We ran PET-OMAD-S (machine-learned potential) on orthorhombic MgZn5Se6 [Pmm2, No. 25] and found that its polycrystalline shear modulus in the Voigt-Reuss-Hill approximation is 24.95 GPa, its E_Hill is 65.60 GPa, its Poisson's ratio (Hill) is 0.315, its speed of sound (longitudinal, polycrystalline) is 4.308 km/s, its transverse elastic wave velocity in the polycrystal is 2.241 km/s and its θD from elastic constants is 262.6 K.
When trigonal HfZr2N3 [P-3m1, No. 164] is calculated with PET-OMAD-S (machine-learned potential), the polycrystalline shear modulus in the Voigt-Reuss-Hill approximation is 141.3 GPa, the E_Hill is 356.9 GPa, the elastic stiffness coefficient c11 is 426.8 GPa, the elastic stiffness coefficient c12 is 139.1 GPa, the elastic stiffness coefficient c13 is 185.3 GPa and the elastic stiffness coefficient c33 is 380.5 GPa.
When monoclinic Zr6AlSb [C2/m, No. 12] is calculated with SevenNet-l3i5 (machine-learned potential), the polycrystalline shear modulus in the Voigt-Reuss-Hill approximation is 22.17 GPa and the E_Hill is 61.17 GPa.
When hexagonal Pt6Si2Ge [P-6, No. 174] is calculated with PET-OMat-S (machine-learned potential), the polycrystalline shear modulus in the Voigt-Reuss-Hill approximation is 38.39 GPa, the E_Hill is 108.0 GPa, the elastic stiffness coefficient c11 is 251.4 GPa, the elastic stiffness coefficient c12 is 208.2 GPa, the elastic stiffness coefficient c13 is 156.6 GPa and the elastic stiffness coefficient c33 is 216.8 GPa.
When hexagonal TiMn6Al3As3 [P-6m2, No. 187] is calculated with PET-OMat-S (machine-learned potential), the polycrystalline shear modulus in the Voigt-Reuss-Hill approximation is 90.89 GPa, the E_Hill is 221.3 GPa, the elastic stiffness coefficient c11 is 274.4 GPa, the elastic stiffness coefficient c12 is 100.2 GPa, the elastic stiffness coefficient c13 is 39.40 GPa and the elastic stiffness coefficient c33 is 273.3 GPa.
We ran MACE-MPA-0 (machine-learned potential) on AlB2N2P [P3m1] and found that its polycrystalline shear modulus in the Voigt-Reuss-Hill approximation is 74.23 GPa, its E_Hill is 198.9 GPa, its elastic stiffness coefficient c11 is 275.3 GPa, its elastic stiffness coefficient c12 is 186.6 GPa, its elastic stiffness coefficient c13 is 124.5 GPa and its elastic stiffness coefficient c33 is 457.5 GPa.
When InNaO [P4/mmm] is calculated with MACE-MPA-0 (machine-learned potential), the polycrystalline shear modulus in the Voigt-Reuss-Hill approximation is 37.92 GPa, the E_Hill is 94.34 GPa, the largest normal-mode wavenumber at the simulation cell's Brillouin-zone center is 376.0 cm^-1, the Poisson's ratio (Hill) is 0.244, the speed of sound (longitudinal, polycrystalline) is 4.692 km/s and the transverse elastic wave velocity in the polycrystal is 2.730 km/s.
When tetragonal Ba2RuTiO6 [P4/mmm, No. 123] is calculated with SevenNet-l3i5 (machine-learned potential), the polycrystalline shear modulus in the Voigt-Reuss-Hill approximation is 82.24 GPa, the E_Hill is 209.9 GPa, the elastic stiffness coefficient c11 is 252.4 GPa, the elastic stiffness coefficient c12 is 114.5 GPa, the elastic stiffness coefficient c13 is 103.4 GPa and the elastic stiffness coefficient c33 is 259.0 GPa.
We ran MACE-MPA-0 (machine-learned potential) on tetragonal Ti5CN4 [I4/m, No. 87] and found that its polycrystalline shear modulus in the Voigt-Reuss-Hill approximation is 196.2 GPa, its E_Hill is 474.9 GPa, its elastic stiffness coefficient c11 is 550.9 GPa, its elastic stiffness coefficient c12 is 141.6 GPa, its elastic stiffness coefficient c13 is 121.7 GPa and its elastic stiffness coefficient c33 is 588.6 GPa. Experiment gives Ti5CN4 (alloy, Fm-3m) a Young's modulus of 451 GPa (298 K, sound velocity).
We ran MACE-MPA-0 (machine-learned potential) on LiMgGa2 [P2/m] and found that its polycrystalline shear modulus in the Voigt-Reuss-Hill approximation is 19.36 GPa, its E_Hill is 49.76 GPa, its Poisson's ratio (Hill) is 0.285, its speed of sound (longitudinal, polycrystalline) is 3.992 km/s, its transverse elastic wave velocity in the polycrystal is 2.188 km/s and its θD from elastic constants is 279.6 K.
We ran MACE-MPA-0+D3(BJ) (machine-learned potential) on InGaTe2 [P-6m2] and found that its polycrystalline shear modulus in the Voigt-Reuss-Hill approximation is 11.98 GPa, its E_Hill is 30.48 GPa, its elastic stiffness coefficient c11 is 54.13 GPa, its elastic stiffness coefficient c12 is 21.34 GPa, its elastic stiffness coefficient c13 is 8.16 GPa and its elastic stiffness coefficient c33 is 30.24 GPa.
When cubic Ti3Cu [Pm-3n, No. 223] is calculated with EAM (force field), the polycrystalline shear modulus in the Voigt-Reuss-Hill approximation is 26.43 GPa, the E_Hill is 72.61 GPa, the elastic stiffness coefficient c11 is 210.5 GPa, the elastic stiffness coefficient c12 is 38.65 GPa, the elastic stiffness coefficient c44 is 8.55 GPa and the Poisson's ratio (Hill) is 0.374.
When tetragonal Ca2ZrTiO6 [P4/mmm, No. 123] is calculated with rigid-ion Morse (force field), the polycrystalline shear modulus in the Voigt-Reuss-Hill approximation is 101.4 GPa, the E_Hill is 256.2 GPa, the elastic stiffness coefficient c11 is 372.3 GPa, the elastic stiffness coefficient c12 is 80.07 GPa, the elastic stiffness coefficient c13 is 87.51 GPa and the elastic stiffness coefficient c33 is 370.3 GPa.
We ran MACE-MPA-0 (machine-learned potential) on rhombohedral Co2AgCu2 [R-3m, No. 166] and found that its polycrystalline shear modulus in the Voigt-Reuss-Hill approximation is 47.88 GPa, its E_Hill is 127.9 GPa, its elastic stiffness coefficient c11 is 226.5 GPa, its elastic stiffness coefficient c12 is 105.9 GPa, its elastic stiffness coefficient c13 is 74.14 GPa and its elastic stiffness coefficient c33 is 209.5 GPa.
When B3 AlSb is calculated with r2SCAN+rVV10, the polycrystalline shear modulus in the Voigt-Reuss-Hill approximation is 32.01 GPa, the E_Hill is 80.95 GPa, the elastic stiffness coefficient c11 is 86.88 GPa, the elastic stiffness coefficient c12 is 42.56 GPa and the elastic stiffness coefficient c44 is 40.95 GPa. As measured, it has a shear modulus of 33 GPa (polycrystal, 298 K), a Young's modulus of 79.4 GPa (zincblende, isotropic polycrystal average), a C11 of 89.4 GPa (300 K), a C12 of 44.27 GPa (single crystal, 300 K) and a C44 of 41.55 GPa (sphalerite, 300 K, ultrasonic wave propagation).
We ran DFT-r2SCAN on wurtzite AlP and found that its polycrystalline shear modulus in the Voigt-Reuss-Hill approximation is 50.62 GPa, its E_Hill is 128.1 GPa, its energy difference ΔE with respect to the zincblende phase is 4.88 meV/atom, its Poisson's ratio (Hill) is 0.265 and its empirically estimated Vickers hardness is 7.643 GPa. Experimentally, AlP (zincblende, F-43m) has a Vickers hardness of 9.4 GPa.
When tetragonal RbBr2F [P4/mmm, No. 123] is calculated with PET-MAD-S 1.6 (machine-learned potential), the polycrystalline shear modulus in the Voigt-Reuss-Hill approximation is 5.69 GPa, the E_Hill is 15.63 GPa, the elastic stiffness coefficient c11 is 29.85 GPa, the elastic stiffness coefficient c12 is 9.63 GPa, the elastic stiffness coefficient c13 is 8.19 GPa and the elastic stiffness coefficient c33 is 95.46 GPa.
When rhombohedral CrTaC2 [R-3m, No. 166] is calculated with SevenNet-0 (machine-learned potential), the polycrystalline shear modulus in the Voigt-Reuss-Hill approximation is 93.23 GPa, the E_Hill is 249.2 GPa, the elastic stiffness coefficient c11 is 404.2 GPa, the elastic stiffness coefficient c12 is 220.4 GPa, the elastic stiffness coefficient c13 is 190.8 GPa and the elastic stiffness coefficient c33 is 307.7 GPa.
We ran PET-MAD-S 1.6+D3(BJ) (machine-learned potential) on hexagonal In2SeS [P-6m2, No. 187] and found that its polycrystalline shear modulus in the Voigt-Reuss-Hill approximation is 16.14 GPa, its E_Hill is 41.25 GPa, its elastic stiffness coefficient c11 is 73.18 GPa, its elastic stiffness coefficient c12 is 26.31 GPa, its elastic stiffness coefficient c13 is 12.92 GPa and its elastic stiffness coefficient c33 is 42.72 GPa.
When rhombohedral Al3GaSe6 [R3, No. 146] is calculated with MACE-MPA-0+D3(BJ) (machine-learned potential), the polycrystalline shear modulus in the Voigt-Reuss-Hill approximation is 30.17 GPa, the E_Hill is 80.04 GPa, the elastic stiffness coefficient c11 is 126.8 GPa, the elastic stiffness coefficient c12 is 62.34 GPa, the elastic stiffness coefficient c13 is 45.84 GPa and the elastic stiffness coefficient c33 is 131.0 GPa.
When monoclinic Ge2SeTe [Cm, No. 8] (Cm order with 39% unlike pairs) is calculated with PET-OMat-S (machine-learned potential), the polycrystalline shear modulus in the Voigt-Reuss-Hill approximation is 17.72 GPa, the E_Hill is 44.29 GPa, the Poisson's ratio (Hill) is 0.250, the speed of sound (longitudinal, polycrystalline) is 3.090 km/s, the transverse elastic wave velocity in the polycrystal is 1.785 km/s and the θD from elastic constants is 198.5 K.
When tetragonal MnFePd3Ni3 [P-4m2, No. 115] is calculated with PET-OMat-S (machine-learned potential), the polycrystalline shear modulus in the Voigt-Reuss-Hill approximation is 69.66 GPa, the E_Hill is 182.7 GPa, the elastic stiffness coefficient c11 is 215.5 GPa, the elastic stiffness coefficient c12 is 140.8 GPa, the elastic stiffness coefficient c13 is 128.9 GPa and the elastic stiffness coefficient c33 is 221.0 GPa.
When monoclinic CrMnB8 [P2/m, No. 10] is calculated with SevenNet-l3i5 (machine-learned potential), the polycrystalline shear modulus in the Voigt-Reuss-Hill approximation is 134.5 GPa and the E_Hill is 330.5 GPa.
When MgB2ZrO6 [R-3] is calculated with MACE-MPA-0 (machine-learned potential), the polycrystalline shear modulus in the Voigt-Reuss-Hill approximation is 72.46 GPa, the E_Hill is 183.6 GPa, the elastic stiffness coefficient c11 is 288.6 GPa, the elastic stiffness coefficient c12 is 95.25 GPa, the elastic stiffness coefficient c13 is 70.52 GPa and the elastic stiffness coefficient c33 is 173.2 GPa.